DFT results

| Compound | Symmetry | Functional | Result | experiment |
|---|---|---|---|---|
| Cu2CdSnS2Se2 | C2 | GGA-PBEsol | G_VRH 23.38 GPa; E_VRH 62.97 GPa; Poisson's ratio (Hill) 0.347; longitudinal sound velocity vl (polycrystalline) 4.292 km s⁻¹; transverse wave speed cT in a polycrystalline solid 2.080 km s⁻¹; Debye temperature from elastic constants 247.3 K | - |
| Si5GeP6 | #8 | rVV10 | G_VRH 29.91 GPa; E_VRH 72.71 GPa; maximum zone-centre vibrational frequency of the computational cell 526.6 cm^-1; SiP–GeP mixing energy (R-3m endmembers as reference) 3.311 meV atom⁻¹; Poisson's ratio (Hill) 0.216 | - |
| Ti5W3 | Cmmm | PET-MAD-S 1.6 (machine-learned potential) | G_VRH 33.16 GPa; E_VRH 93.09 GPa; Poisson's ratio (Hill) 0.404; longitudinal sound velocity vl (polycrystalline) 4.512 km s⁻¹; transverse wave speed cT in a polycrystalline solid 1.813 km s⁻¹; Debye temperature from elastic constants 241.2 K | - |
| SrMgYWO6 | Cm | MACE-MPA-0 (machine-learned potential) | G_VRH 54.23 GPa; E_VRH 142.6 GPa; Poisson's ratio (Hill) 0.315; longitudinal sound velocity vl (polycrystalline) 5.823 km s⁻¹; transverse wave speed cT in a polycrystalline solid 3.028 km s⁻¹; Debye temperature from elastic constants 423.8 K | - |
| Ti2Al | #194 | PET-OMAD-S (machine-learned potential) | G_VRH 59.26 GPa; E_VRH 149.9 GPa; C11 193.2 GPa; C12 100.5 GPa; C13 38.07 GPa; C33 219.4 GPa | - |
| Hg2Cd4SeTe5 | #156 | GGA-PBEsol | G_VRH 13.25 GPa; E_VRH 36.00 GPa; C11 60.57 GPa; C12 35.82 GPa; C13 28.83 GPa; C33 72.07 GPa | - |
| Mg3PCl3 | #221 | r²SCAN | G_VRH 39.96 GPa; E_VRH 97.67 GPa; C11 113.2 GPa; C12 31.18 GPa; C44 39.27 GPa | - |
| Hf2Sn | #194 | PET-OMat-S (machine-learned potential) | G_VRH 48.00 GPa; E_VRH 126.4 GPa; C11 187.6 GPa; C12 106.5 GPa; C13 50.10 GPa; C33 246.6 GPa | - |
| SrCaAuAs | F-43m | PET-OMAD-S (machine-learned potential) | G_VRH 26.20 GPa; E_VRH 66.77 GPa; C11 105.1 GPa; C12 21.31 GPa; C44 18.95 GPa; Poisson's ratio (Hill) 0.274 | - |
| Y4Ru3In | #123 | PET-OMat-S (machine-learned potential) | G_VRH 38.02 GPa; E_VRH 100.5 GPa; C11 147.2 GPa; C12 70.91 GPa; C13 68.33 GPa; C33 137.1 GPa | - |
| Sb2Se3 | #11 | GGA-PBEsol | G_VRH 9.66 GPa; E_VRH 25.80 GPa; Poisson's ratio (Hill) 0.335; longitudinal sound velocity vl (polycrystalline) 2.635 km s⁻¹; transverse wave speed cT in a polycrystalline solid 1.312 km s⁻¹; Debye temperature from elastic constants 143.6 K | Sb2Se3 (Pnma): Debye temperature 177.1 K (calorimetric, PPMS relaxation calorimetry) |
| Ti2PtCuAl2 | P-6m2 | MACE-MPA-0 (machine-learned potential) | G_VRH 57.13 GPa; E_VRH 150.3 GPa; C11 284.3 GPa; C12 124.0 GPa; C13 85.63 GPa; C33 147.9 GPa | - |
| Ba2CN2BrCl | Cm | GGA-PBEsol | G_VRH 11.29 GPa; E_VRH 30.79 GPa; maximum zone-centre vibrational frequency of the computational cell 1991 cm^-1; Ba2CN2Br2–Ba2CN2Cl2 mixing energy (C2/m endmembers as reference) 5.685 meV atom⁻¹; Poisson's ratio (Hill) 0.364; longitudinal sound velocity vl (polycrystalline) 3.596 km s⁻¹ | - |
| LiAgTa2O6 | #146 | MACE-MPA-0 (machine-learned potential) | G_VRH 64.77 GPa; E_VRH 163.0 GPa; maximum zone-centre vibrational frequency of the computational cell 889.2 cm^-1; LiTaO3–AgTaO3 mixing energy (R3c endmembers as reference) 15.24 meV atom⁻¹; Poisson's ratio (Hill) 0.258; longitudinal sound velocity vl (polycrystalline) 4.991 km s⁻¹ | - |
| ordered HfTe0.75Se0.25 | #5 | GGA-PBEsol | G_VRH 57.89 GPa; E_VRH 149.4 GPa; maximum zone-centre vibrational frequency of the computational cell 215.4 cm^-1; HfSe–HfTe mixing energy (I41md endmembers as reference) 37.37 meV atom⁻¹; Poisson's ratio (Hill) 0.290; longitudinal sound velocity vl (polycrystalline) 4.187 km s⁻¹ | - |
| BaBiAsO6 | #149 | MACE-MPA-0 (machine-learned potential) | G_VRH 33.27 GPa; E_VRH 87.76 GPa; C11 177.6 GPa; C12 94.57 GPa; C13 38.07 GPa; C33 93.77 GPa | - |
| B4NP2As | #6 | GGA-PBEsol | G_VRH 140.8 GPa; E_VRH 336.7 GPa; Poisson's ratio (Hill) 0.195; estimated Vickers hardness (empirical correlation) 21.27 GPa; longitudinal sound velocity vl (polycrystalline) 9.837 km s⁻¹; transverse wave speed cT in a polycrystalline solid 6.053 km s⁻¹ | - |
| Sn2PtSSe5 | #156 | rVV10 | G_VRH 19.87 GPa; E_VRH 51.37 GPa; C11 115.5 GPa; C12 37.44 GPa; C13 25.20 GPa; C33 34.93 GPa | - |
| vacancy-ordered double perovskite Cs2RuBr6 | - | SevenNet-l3i5 (machine-learned potential) | G_VRH 4.63 GPa; E_VRH 11.89 GPa; C11 13.78 GPa; C12 6.88 GPa; C44 5.64 GPa; Poisson's ratio (Hill) 0.284 | - |
| CaGeF6 | #148 | r²SCAN | G_VRH 17.84 GPa; E_VRH 35.65 GPa; C11 31.53 GPa; C12 -13.84 GPa; C13 13.01 GPa | - |
| AuAsO4 | #82 | MACE-MPA-0 (machine-learned potential) | G_VRH 28.17 GPa; E_VRH 67.18 GPa; C11 132.7 GPa; C12 -31.17 GPa; C13 23.91 GPa; C33 42.55 GPa | - |
| NaZnCl3 | R-3 | GGA-PBEsol | G_VRH 11.84 GPa; E_VRH 31.71 GPa; C11 56.40 GPa; C12 28.83 GPa; C13 21.09 GPa | - |
| Mg6Ga2N | #225 | PET-OMat-S (machine-learned potential) | G_VRH 31.00 GPa; E_VRH 77.45 GPa; C11 82.88 GPa; C12 35.81 GPa; C44 37.28 GPa; Poisson's ratio (Hill) 0.249 | - |
| ZnAu2GeS2Se2 | C2 | GGA-PBEsol | G_VRH 12.84 GPa; E_VRH 32.44 GPa; Poisson's ratio (Hill) 0.263; longitudinal sound velocity vl (polycrystalline) 2.401 km s⁻¹; transverse wave speed cT in a polycrystalline solid 1.362 km s⁻¹ | - |